Ba8Sb4OH2 (I4/mmm): calculated and measured properties

Lattice constant a: calculated: DFT-r2SCAN 5.214 Å; DFT-PBEsol 5.175 Å | experiment: 5.153 Å (X-ray diffraction)
Lattice constant c: calculated: DFT-r2SCAN 37.99 Å; DFT-PBEsol 37.49 Å | experiment: 37.917 Å (X-ray diffraction)